{"formula": "In2Te", "sg": "Fmm2", "case": "+3.6% shear strain between [100] and [010]", "xc": "MS-PBEl", "calculated electronic band gap [eV]": 0.00}
{"formula": "rock salt PbS", "experiment": "volume = 25.91 Å³/atom (150 K, diffraction)", "xc": "PBEsol", "cell volume per atom [A^3/atom]": 25.6}
{"formula": "AlAg3Co4", "sg": "Cm", "case": "FM", "xc": "PBEsol", "ΔE_f [eV atom⁻¹]": 0.10}
{"formula": "Be4RbP3", "sg": "R-3m", "xc": "r2SCAN", "ΔE_f [eV atom⁻¹]": -0.39}
{"formula": "Y2C3", "sg": "I-43d", "case": "-1% uniaxial strain along [110]", "xc": "PBEsol", "cell volume per atom [A^3/atom]": 13.4}
{"formula": "NpSO5", "case": "ultrathin sheet, under an in-plane biaxial strain of +1.2%", "xc": "HSE06", "electron affinity χ [eV]": 5.37}
{"formula": "Mg2Cd2S3Te", "sg": "R3m", "xc": "PBEsol", "calculated electronic band gap [eV]": 0.43}
{"formula": "CuPd6Nb", "sg": "Amm2", "xc": "HSE06", "density of states N(E) averaged over approximately E_F ± 0.4 eV [states/eV per atom]": 0.478}
{"formula": "Al5InP2As4", "sg": "Cm", "xc": "r2SCAN-L", "cell volume per atom [A^3/atom]": 22.8}
{"formula": "Li9BiSb2", "sg": "Immm", "case": "-1.5% biaxial strain in the (001) plane", "xc": "HSE06", "lattice constant a [Å]": 4.578, "length of lattice vector b [Å]": 6.454, "lattice parameter c [Å]": 13.97, "theoretical density [g/cc]": 4.143, "average nearest-neighbor distance ⟨d_NN⟩ [Å]": 2.793, "shortest bond length from Li to its first coordination sphere [Å]": 2.780}
{"formula": "Ni3RuCu3Mo", "sg": "Cm", "xc": "vdW-DF", "remark": "doubtful: it includes the strain energy of another functional's geometry", "relative energy vs. Pmm2 ordering [meV atom⁻¹]": -69.62}
{"formula": "Nb2TiGe2", "sg": "P4/mbm", "xc": "PBEsol", "ΔE_f [eV atom⁻¹]": -0.62}
{"formula": "Al2SSe2", "sg": "I41md", "xc": "TM", "effective mass of electrons [m_e]": 0.40}
{"formula": "MnSiN2", "sg": "P63/mmc", "xc": "HISS", "remark": "not the ground state", "arithmetic mean of the Voigt and Reuss shear moduli [GPa]": 180.9, "Hill-averaged Young's modulus [GPa]": 434.6, "c11 [GPa]": 382.9, "c12 [GPa]": 89.37, "c13 [GPa]": 136.8, "c33 [GPa]": 855.5}
{"formula": "CoZrHfSi2", "sg": "I-4m2", "xc": "PBEsol+SOC", "magnetic moment per atom [μB/atom]": 0.20}
{"formula": "AuNi3Se", "sg": "Pm-3m", "xc": "r2SCAN", "cell volume per atom [A^3/atom]": 15.8}
{"formula": "CoLaBa2O6", "sg": "Fm-3m", "case": "biaxially strained by +2% in the (001) plane", "xc": "r2SCAN", "density of states N(E) averaged over approximately E_F ± 0.2 eV [states/eV per atom]": 0.557, "spin polarization P close to the Fermi level [%]": -99.98, "largest single-site spin moment (m_max) [μ_B]": 1.497, "avg. in-plane stress (+ = tension) [GPa]": 5.324}
{"formula": "AlCo4Ti3", "sg": "P4/mmm", "xc": "rev-vdW-DF2+SOC", "magnetic moment per atom [μB/atom]": 0.32}
{"formula": "AlCoCl6", "sg": "C2/m", "xc": "MGGAC", "calculated electronic band gap [eV]": 2.50}
{"formula": "MnB", "sg": "Cmcm", "case": "biaxially strained by +1.6% in the (010) plane", "experiment": "unstrained MnB (Cmcm): saturation moment per atom = 0.77 μB (10 K, vibrating-sample magnetometry)", "xc": "optB88-vdW", "magnetic moment per atom [μB/atom]": 0.84}
{"formula": "α-Cr", "case": "biaxially strained by -1% in the (001) plane", "experiment": "unstrained Cr (Im-3m): refractive index = 3.18 (at 563.5 nm)", "xc": "r2SCAN", "optical reflectance for 589 nm light [%]": 61.75, "n at 589 nm": 5.023, "n at 193 nm": 0.511}
{"formula": "alpha-PdTi", "case": "+1% [001] uniaxial strain", "xc": "LDA (VWN)", "density of states N(E) averaged over approximately E_F ± 0.2 eV [states/eV per atom]": 1.179, "mean magnitude of the group velocity on the Fermi surface [10⁵ m/s]": 2.920}
{"formula": "HfAuMn", "sg": "I4mm", "case": "on the lattice of HfPdMn", "xc": "PET-OMat-S (machine-learned potential)", "arithmetic mean of the Voigt and Reuss shear moduli [GPa]": 34.03, "Hill-averaged Young's modulus [GPa]": 88.70, "Voigt-Reuss-Hill Poisson ratio ν_VRH": 0.303}
{"formula": "Hf3Fe4In", "sg": "R-3m", "xc": "MACE-MPA-0 (machine-learned potential)", "cell volume per atom [A^3/atom]": 15.4}
{"formula": "Zn4Rh8CdMgSi2", "sg": "I4/mmm", "xc": "PBEsol", "c33 [GPa]": 263.2, "c44 [GPa]": 106.8, "Voigt-Reuss-Hill Poisson ratio ν_VRH": 0.301, "longitudinal wave velocity of the polycrystalline aggregate [km/s]": 5.659, "transverse wave speed c_T in a polycrystalline solid [km/s]": 3.022, "elastic-constant Debye temperature T_D [K]": 422.9}
{"formula": "Ge5Se7", "sg": "C2/m", "case": "+2% [100] uniaxial strain", "xc": "LDA", "remark": "doubtful", "density of states N(E) averaged over approximately E_F ± 0.4 eV [states/eV per atom]": 0.328}
{"formula": "PtHfS4", "sg": "P2/m", "xc": "rev-vdW-DF2", "hole effective mass (harmonic mean over directions) [m_e]": 0.592}
{"formula": "SnCd2Pb2Se5", "sg": "R3m", "case": "R3m site ordering, fraction of unlike pairs = 12%", "xc": "r2SCAN", "cell volume per atom [A^3/atom]": 26.4}
{"formula": "Cu3SbTe4", "sg": "Pmm2", "case": "Amm2-type ordering", "xc": "r2SCAN", "remark": "doubtful: it includes the strain energy of another functional's geometry", "relative energy vs. I-42m ordering [meV atom⁻¹]": 49.41}
{"formula": "ZrFeMnGe2", "sg": "I-4m2", "case": "biaxially strained by +1% in the (110) plane", "xc": "PBEsol", "density of states N(E) averaged over approximately E_F ± 0.2 eV [states/eV per atom]": 0.660, "spin polarization P close to the Fermi level [%]": -27.16, "largest single-site spin moment (m_max) [μ_B]": 2.365, "strain energy [meV atom⁻¹]": 2.673, "avg. in-plane stress (+ = tension) [GPa]": 2.922}
{"formula": "VMnFeSn", "sg": "F-43m", "xc": "PBEsol", "lowest zone-center optical phonon frequency (negative if imaginary) [cm⁻¹]": 162.3}
{"formula": "Cr6Al2GaB6", "sg": "C2/m", "xc": "PBEsol", "cell volume per atom [A^3/atom]": 9.3}